ThTi2O6 (C2/m) by DFT (PBEsol) → E_f -3.41 eV/atom; vs observed: formation enthalpy -3.566 eV/atom (298 K, oxide melt drop solution calorimetry)